DFT results

SCAN run on BaCuSeF (P4/nmm, tetragonal) finished: heat of formation = -2.2 eV per atom
vdW-DF2 run on D024 ZrPd₃ (P6₃/mmc, hexagonal) finished: unit-cell parameter a = 5.845 Å, c-axis lattice parameter = 9.622 Å; vs experimental value: a = 5.612, c = 9.235 Å
B3LYP run on TlAsSe2 (P21/c) (remark: it relaxed far from the starting structure) finished: unit-cell parameter a = 6.824 Å, b-axis length = 26.018 Å, c-axis lattice parameter = 13.433 Å, interaxial angle β = 103.53 degrees
CAM-B3LYP run on marshite (copper(I) iodide), after r2SCAN+rVV10 structural relaxation finished: theoretical direct gap E_g^dir = 5.46 eV; vs experimental value: band gap 2.95 eV (sphalerite, 298 K, direct)
RPBE run on CdSb-type zinc monoantimonide finished: single-crystal elastic constant C33 = 75.8 GPa, single-crystal elastic constant C44 = 18.4 GPa, single-crystal elastic constant C66 = 27.5 GPa
r2SCANh run on tetragonal cerium dicarbide finished: heat of formation = -0.4 eV per atom; vs experimental value: formation enthalpy -97.1 kJ/mol (tetragonal, 298 K)
evGW0 run on orpiment (arsenic trisulfide), after r2SCAN+rVV10 structural relaxation finished: theoretical direct gap E_g^dir = 3.36 eV; vs experimental value: As2S3 (phase not stated): smallest direct gap 2.9 eV (single crystal, optical absorption and reflectivity)
r2SCAN run on CsCl-type ScPt finished: volume = 18 A^3/atom; vs experimental value: volume 17.48 Å³/atom (diffraction)
PBE+D3 run on Ba₂V₂Te₂O₁₁ (P2₁/m, monoclinic) finished: unit-cell parameter a = 7.506 Å, b-axis length = 7.697 Å, c-axis lattice parameter = 9.603 Å, interaxial angle β = 93.75 degrees
r2SCAN+D4 run on cesium silver indium chloride double perovskite finished: heat of formation = -1.7 eV per atom
r2SCAN-L run on full-Heusler Ni₂NbGa finished: volume = 13 A^3/atom
r2SCAN+rVV10 run on EuIr₂Si₂ (I4/mmm, tetragonal) (remark: in its own antiferromagnetic order) finished: net magnetic moment μ = 0.0 μB/atom
optB88-vdW run on FeGe(OH)₆ (P1, triclinic) finished: volume = 8 A^3/atom
HSE06 run on Heusler Rh₂MnGe finished: volume = 14 A^3/atom
rev-vdW-DF2 run on silicon-I finished: unit-cell parameter a = 5.457 Å; vs experimental value: a = 5.43 Å (diamond, 300 K)
PET-MAD (a learned potential that was trained on r2SCAN), at its own relaxed structure and not DFT's run on B2 RuGa (Pm3̄m, cubic) finished: volume = 13 A^3/atom; vs experimental value: volume 13.64 Å³/atom (diffraction)
PBE+D3 run on titanium beryllide (I4/mmm, tetragonal) finished: rigidity modulus μ of the isotropic aggregate = 153 GPa, isotropic Young's modulus = 335 GPa, ν (polycrystalline) = 0.0959, single-crystal elastic constant C11 = 396 GPa, single-crystal elastic constant C12 = -5.3 GPa, single-crystal elastic constant C13 = 33.2 GPa; vs experimental value: shear modulus 127 GPa (ceramic, ultrasonic velocity), Young's modulus 294.9 GPa (polycrystal, nanoindentation), Poisson's ratio 0.099 (D2b)
HSEsol run on cubic thallium(III) oxide finished: heat of formation = -0.7 eV per atom; vs experimental value: formation enthalpy -394.6 kJ/mol (298.15 K)
BEEF-vdW run on SmScO3 (Pnma) finished: unit-cell parameter a = 5.822 Å, b-axis length = 8.053 Å, c-axis lattice parameter = 5.564 Å; vs experimental value: a = 5.762, b = 7.967, c = 5.534 Å (diffraction, on the paper's own axes)
revPBE run on full-Heusler Pd₂MnSn finished: unit-cell parameter a = 6.470 Å; vs experimental value: a = 6.38 Å (L21, 298 K)
PBE0 run on lithium triniobate (P2₁/c, monoclinic) finished: volume = 11 A^3/atom; vs experimental value: volume 11.40 Å³/atom (diffraction)
B3LYP run on Th3P4-type Nd₃Te₄ (remark: 4f levels left out) finished: theoretical energy gap = 0.0 eV
optB86b-vdW run on Tl₂Hg₃S₄ (C2/c, monoclinic) finished: unit-cell parameter a = 11.628 Å, b-axis length = 6.754 Å, c-axis lattice parameter = 13.119 Å, interaxial angle β = 115.03 degrees
r2SCANh run on PbFeO(BO₃) (Pnma, orthorhombic) finished: single-crystal elastic constant C33 = 120 GPa, single-crystal elastic constant C44 = 72.7 GPa, single-crystal elastic constant C66 = 49.5 GPa